DFT results

PET-OMat-S+D3(BJ) (machine-learned potential) run on HfZrSe4 (space group C2/m), +1.5% biaxial strain in the (100) plane, other dimensions held (remark: without LO-TO splitting) finished: top zone-centre optical mode = 235 cm^-1
PET-OMat-S (machine-learned potential) run on Zn2AsI (space group P-6m2, no. 187), P = 0.5 GPa (remark: without LO-TO splitting) finished: top zone-centre optical mode = 178 cm^-1
RPBE run on 1T-PdTe2 (remark: without LO-TO splitting) finished: top zone-centre optical mode = 169 cm^-1
PBEsol run on SnGe (space group P6_3mc, no. 186) (remark: without LO-TO splitting) finished: top zone-centre optical mode = 233 cm^-1
PET-OMAD-S (machine-learned potential) run on TaPb2YO6 (space group Amm2, no. 38), +1.5% strain applied along the [010] axis (remark: without LO-TO splitting) finished: top zone-centre optical mode = 771 cm^-1
PBE+D3(BJ) run on InS (space group Fm-3m, no. 225) (remark: without LO-TO splitting) finished: top zone-centre optical mode = 132 cm^-1; vs lab value: InS (Pnnm): highest zone-centre phonon = 317.6 cm⁻¹ (single crystal, 300 K, Raman scattering)
Stillinger-Weber (force field) run on WSe2, sheet, +4% biaxial strain in its plane (remark: without LO-TO splitting) finished: top zone-centre optical mode = 365 cm^-1
PET-MAD-S 1.6 (machine-learned potential) run on Rb2S3 (space group Cmc2_1, no. 36), at the lattice parameters of Cs2S3 (remark: without LO-TO splitting) finished: top zone-centre optical mode = 452 cm^-1
PBEsol run on TiHfO4 (space group I-4m2, no. 119), under biaxial strain of -0.8% in the (001) plane (remark: without LO-TO splitting) finished: top zone-centre optical mode = 699 cm^-1
PET-OMat-S (machine-learned potential) run on CuNa2ClBr2 (space group P3m1, no. 156) (remark: without LO-TO splitting) finished: top zone-centre optical mode = 217 cm^-1
SevenNet-0+D3(BJ) (machine-learned potential) run on SnSiO4 (space group P6_3mc, no. 186) (remark: without LO-TO splitting) finished: top zone-centre optical mode = 1147 cm^-1
MACE-MPA-0 (machine-learned potential) run on YSc2N3 (space group P-3m1) (remark: without LO-TO splitting) finished: top zone-centre optical mode = 626 cm^-1
PBEsol run on ScLuSi2O7 (space group C2, no. 5) (remark: without LO-TO splitting) finished: top zone-centre optical mode = 1097 cm^-1
MACE-MPA-0 (machine-learned potential) run on TaAlPb2O6 (space group P4/mmm, no. 123) (remark: without LO-TO splitting) finished: top zone-centre optical mode = 676 cm^-1
PET-OMat-S (machine-learned potential) run on V3Al3N8 (space group P-6, no. 174) (remark: without LO-TO splitting) finished: top zone-centre optical mode = 915 cm^-1
MACE-MPA-0 (machine-learned potential) run on In2BSb3 (space group P-3m1, no. 164) (remark: without LO-TO splitting) finished: top zone-centre optical mode = 207 cm^-1
r²SCAN run on BiTeI, sheet, +2% biaxial strain in its plane (remark: without LO-TO splitting) finished: top zone-centre optical mode = 147 cm^-1
EAM (force field) run on AlCuPtNi (space group F-43m, no. 216) (remark: without LO-TO splitting) finished: top zone-centre optical mode = 297 cm^-1
GFN1-xTB (tight binding) run on GeSi7 (space group Pm, no. 6), +1.2% strain applied along the [001] axis (remark: without LO-TO splitting) finished: top zone-centre optical mode = 439 cm^-1
PET-MAD-S 1.6 (machine-learned potential) run on BiCuCs2I6 (space group P4/mmm, no. 123) (remark: without LO-TO splitting) finished: top zone-centre optical mode = 118 cm^-1
CHGNet 0.3.0 (machine-learned potential) run on TaWO5 (space group Amm2) (remark: without LO-TO splitting) finished: top zone-centre optical mode = 788 cm^-1
SevenNet-0 (machine-learned potential) run on RuBiO3 (space group R3m, no. 160) (remark: doubtful: it relaxed to a cell whose proportions differ from the given one's by over 8%; without LO-TO splitting) finished: top zone-centre optical mode = 454 cm^-1
PBE run on RbLaHf2O6 (space group P4/mmm) (remark: without LO-TO splitting) finished: top zone-centre optical mode = 748 cm^-1
SevenNet-0 (machine-learned potential) run on Ta2CN (space group P-6m2), -1.2% uniaxial strain along [0001] (remark: without LO-TO splitting) finished: top zone-centre optical mode = 607 cm^-1